DFT results

Q: What does r²SCAN give for NH4Ga3F9 [P63mc]?
A: The formation energy is -2.1 eV per atom.

Task: estimate the r²SCAN result for the (10-13) surface plane of TaNbC2 [P63/mmc].
Answer: surface energy 2.5 J/m²

Task: estimate the r²SCAN with independent particles and G0W0's gap, at long wavelengths result for Mg6NbO8 [Cmmm].
Answer: long-wave birefringence by independent particles 0.229 and long-wave refractive index by independent particles 1.85

Task: estimate the TASK result for BaSnO2 [P21/c].
Answer: calculated excess of the least direct gap over the band gap in TASK 0.02 eV

Q: What does r²SCAN+U give for GaMoO3 [P63/mmc]?
A: The density is 6.33 g/cm³ and the energy above competing phases is -7 meV/atom.

Task: estimate the r²SCAN+U result for Ca3Mo2O7 [Cc].
Answer: density 4.62 g/cm³ and energy above competing phases 10 meV/atom

Task: estimate the r²SCAN, harmonic result for Si7P8 [C2/m].
Answer: lowest optical phonon at Γ (negative if imaginary) by r2SCAN 28 cm⁻¹, highest phonon at Γ without the LO shift by r2SCAN 557 cm⁻¹, lowest phonon among the waves that double the cell (negative if imaginary) by r2SCAN -3 cm⁻¹ and top of the phonon spectrum by r2SCAN 557 cm⁻¹

Task: estimate the GGA-PBEsol result for HfTaWSn [Cmcm].
Answer: density 14.51 g/cm³, energy above competing phases 118 meV/atom and states at Fermi level 0.42 per eV per atom

Task: estimate the r²SCAN result for Hg3In2 [I-43d].
Answer: density 9.92 g/cm³, energy above competing phases 85 meV/atom, cohesive energy 1.17 eV/atom and states at Fermi level 0.44 per eV per atom

Task: estimate the r²SCAN+U result for LiTiMoO4 [P4122].
Answer: shear modulus 57 GPa and Young's modulus 146 GPa

Task: estimate the Boltzmann equation in PBEsol result for ceria (ceric oxide) [Fm-3m] (temperature: 300).
Answer: mean lattice thermal conductivity at 300 K by the Boltzmann equation in PBEsol 15.24 W/(m K), lattice thermal conductivity in its worst direction at 300 K by the Boltzmann equation in PBEsol 15.24 W/(m K), ratio of the best direction's lattice thermal conductivity to the worst's at 300 K by the Boltzmann equation in PBEsol 1.00, mean width of the phonons, as a share of their frequency, at 300 K by the Boltzmann equation in PBEsol 2.09 % and share of the lattice thermal conductivity that is tunnelling between modes at 300 K by the Boltzmann equation in PBEsol 3.12 %
In experiments on it, the thermal conductivity is 10.8 W/(m K) (300 K).

Task: estimate the HSE result for LiBe5NOF12 [P1].
Answer: calculated band gap 4.7 eV

Task: estimate the HSE result for LiNbO3-type ZnGeO3 [R3c].
Answer: calculated band gap 3.7 eV

Task: estimate the r²SCAN+rVV10 result for the (121) surface plane of Sr4BiSbTe [I212121] (remark: perhaps lowered by a distortion).
Answer: surface energy 0.7 J/m²

Task: estimate the r²SCAN result for Ti2Ta2PtC3 [P63/mmc].
Answer: bulk modulus 260 GPa

Task: estimate the Meep, on r²SCAN result for Ba3HfTa2S9 [P63/mmc] (gap: own, wavelength: 248, period: 100, width: 30, height: 150).
Answer: wire-grid extinction ratio at 248 nm 25.9 dB and wire-grid transmittance at 248 nm 47 %

Q: What does r²SCAN give for Ti2VC3 [P63/mmc]?
A: The density is 5.21 g/cm³, the cohesive energy is 6.95 eV/atom and the states at Fermi level is 0.357 per eV per atom.

Q: What does the Boltzmann equation for a metal (r²SCAN, scaled by Ziman's formula, with PBEsol's spin-orbit correction) give for Hf2InP [P63/mmc] (spin-orbit: if heavy)?
A: The phonon-limited resistivity at 77 K by Ziman's formula in r2SCAN, with any correction for spin-orbit coupling is 6.13 μΩ cm.

Task: estimate the GGA-PBEsol result for YRu2GeC [Cmcm].
Answer: magnetic moment 0.0 μB per atom

Q: What does r²SCAN give for VSi2 [Ccce]?
A: The bulk modulus is 189 GPa.
Experiment gives VSi2 (P6222) a bulk modulus of 167.2 GPa (single crystal, Hill average of measured single-crystal elastic constants).

Q: What does GGA-PBEsol give for Re2OsC [P-6m2]?
A: The magnetic moment is 0.0 μB per atom.

Q: What does r²SCAN give for In2PS [P-6m2]?
A: The bulk modulus is 74 GPa.

Q: What does r²SCAN give for GaGeCN [R3m]?
A: The shear modulus is 137 GPa and the Young's modulus is 332 GPa.

Q: What does r²SCAN give for the (0001) surface plane of Tl3IO6 [R3]?
A: The surface energy is 0.1 J/m².